First-principles data

Calculations on orthorhombic Gd1 Pd1 (Cmcm, orthorhombic) with B3LYP yield a formation energy of -1.06 eV per atom. In experiments on it, the formation enthalpy is -165 kJ/mol (by direct synthesis calorimetry). Calculations on KTaO3 (Pm-3m) with rVV10 yield a formation energy of -2.90 eV per atom. In experiments on it, the formation enthalpy is -1408 kJ/mol (perovskite, powder, calorimetry). Calculations on hexagonal pentatitanium trisilicide with AM05 yield a formation energy of -0.85 eV per atom. When it is measured, the formation enthalpy is -0.75 eV/atom (hexagonal). With r²SCAN-L, we obtain for cubic KB6 (potassium hexaboride) (Pm-3m, cubic) a formation energy of -0.10 eV per atom. With optB88-vdW, we obtain for orthorhombic Ga2 Ge1 S6 Sn1 (Fdd2, orthorhombic) a formation energy of -0.55 eV per atom. With DFT-r2SCAN, we obtain for perovskite potassium nickel trifluoride a formation energy of -2.64 eV per atom. Calculations on monoclinic Ag7 P3 Pb1 S12 (P2_1/c, monoclinic) with r²SCANh yield a formation energy of -0.34 eV per atom. Calculations on inverse Heusler Fe2CoGa with vdW-DF2 yield a formation energy of -0.03 eV per atom. With HSE06+D3, we obtain for zinc-blende indium(III) arsenide a formation energy of -0.29 eV per atom. Experimentally, InAs (F-43m) has a formation enthalpy of -58.6 kJ/mol (298 K). With r²SCAN+rVV10, we obtain for AlB2-type magnesium diboride a formation energy of -0.19 eV per atom. In experiments on it, the formation enthalpy is -55.66 kJ/mol (calorimetry). With PBE+D3, we obtain for Heusler-type trimanganese silicide a formation energy of -0.41 eV per atom. Experiment gives it a formation enthalpy of -0.35451 eV/atom. With r²SCAN+D4, we obtain for EuWO4 (I41/a) a formation energy of -2.90 eV per atom. Calculations on Sr-åkermanite (strontium magnesium disilicate) with DFT-PBEsol yield a formation energy of -3.05 eV per atom. In the lab, it shows a formation enthalpy of -3.3309 eV/atom (298 K). Calculations on rhombohedral CdCl2 (cadmium(II) chloride) (R-3m, rhombohedral) with B3LYP (remark: it relaxed far from the starting structure) yield a formation energy of -1.25 eV per atom. As measured, it has a formation enthalpy of -92.149 kcal/mol (298 K). Calculations on chalcopyrite TlCuSe2 with r²SCAN+rVV10 yield a formation energy of -0.28 eV per atom. In the lab, it shows a formation enthalpy of -97.91 kJ/mol (298 K, EMF with Cu4RbCl3I2 solid electrolyte). With PET-OMATPES (a learned potential that was trained on r²SCAN), at its own relaxed structure and not DFT's, we obtain for celestine (SrSO4) (Pnma) a formation energy of -2.42 eV per atom. Experiment gives it a formation enthalpy of -346.5 kcal/mol, or -2.504 eV/atom (298 K, precipitate).